Simulation summary

When MoPdPt (Cmmm) (1 + 1 superlattice) is calculated with r2SCAN+SOC, the volume is 15.1 Å³/atom.
When RuCoFeCr (I-4m2, tetragonal) (superlattice with 1/1 periodicity) is calculated with MACE-MPA-0 (machine-learned potential), the volume is 11.8 Å³/atom.
We ran rVV10 on SiGeSe2S2 (P1, triclinic) (superlattice with 1/1 periodicity) and found that its volume is 25.9 Å³/atom.
We ran PET-MAD-S 1.6 (machine-learned potential) on ZnMgSr2N (P4/mmm, tetragonal) and found that its volume is 24.2 Å³/atom.
When CdNb2Zr (P42/mmc, tetragonal) is calculated with DFT (PBEsol), the volume is 18.9 Å³/atom.
We ran hybrid DFT (HSE06) on ScYN2 (P4/mmm, tetragonal) (superlattice with 1/1 periodicity) and found that its volume is 13.0 Å³/atom.
We ran DFT (PBEsol) on ZnTi3 (Pm-3m, cubic) and found that its volume is 15.5 Å³/atom.
When Nb4ZrHfN2 (P4mm, tetragonal) (superlattice with 1/1 periodicity) is calculated with DFT (PBEsol), the volume is 14.9 Å³/atom.
We ran DFT (PBEsol) on Ni2Cu2RhTi (Imm2, orthorhombic) (superlattice with 1/1 periodicity) and found that its volume is 12.0 Å³/atom.
We ran DFT (PBEsol) on AsPTe2S4 (P1, triclinic) (superlattice with 2/2 periodicity) and found that its volume is 28.4 Å³/atom.
We ran DFT (PBEsol) on YNi4In (F-43m) and found that its volume is 14.0 Å³/atom.
We ran DFT (PBEsol) on Y2C3N6 (C2/m, monoclinic) and found that its volume is 12.5 Å³/atom.
When β-cristobalite-type GeO2 (I-42d) is calculated with hybrid DFT (HSE06) (remark: doubtful: two programs disagree under PBEsol), the volume is 16.6 Å³/atom. When GeO2 (P42/mnm) is measured, the volume is 9.23 Å³/atom (diffraction).
When Ir6MoMn (P-3m1, trigonal) (superlattice with 2/2 periodicity) is calculated with DFT (PBEsol), the volume is 13.9 Å³/atom.
We ran MACE-MPA-0 (machine-learned potential) on AlZnCu2Sc4 (R-3m, rhombohedral) and found that its volume is 18.2 Å³/atom.
We ran DFT-LDA on CdZnSb2P2 (Pm, monoclinic) (superlattice with 2/2 periodicity) and found that its volume is 21.1 Å³/atom.
When RuPd (P-6m2, hexagonal) (superlattice with 1/1 periodicity) is calculated with PET-OMAD-S (machine-learned potential), the volume is 13.9 Å³/atom.
When Ga4Se4TeS (Pmm2, orthorhombic) (superlattice with 2/2 periodicity) is calculated with DFT (r2SCAN), the volume is 28.3 Å³/atom.
We ran PET-MAD-S 1.6 (machine-learned potential) on PtPdV (Pmmn, orthorhombic) (superlattice with 2/2 periodicity) and found that its volume is 14.3 Å³/atom.
We ran DFT (PBEsol) on CdSiP2 (I-42d) and found that its volume is 20.9 Å³/atom.
We ran DFT (PBEsol) on Cu2Al2Rh (P4/n, tetragonal) (superlattice with 2/2 periodicity) and found that its volume is 13.0 Å³/atom.
We ran DFT (PBEsol) on ZnSiSbAs (C2, monoclinic) (superlattice with 3/3 periodicity) and found that its volume is 24.2 Å³/atom.
When LiIr2Sn2 (Pmmn) is calculated with DFT (r2SCAN), the volume is 18.1 Å³/atom.
When AgRu4MoTi2 (P4/mmm, tetragonal) is calculated with DFT (PBEsol), the volume is 14.5 Å³/atom.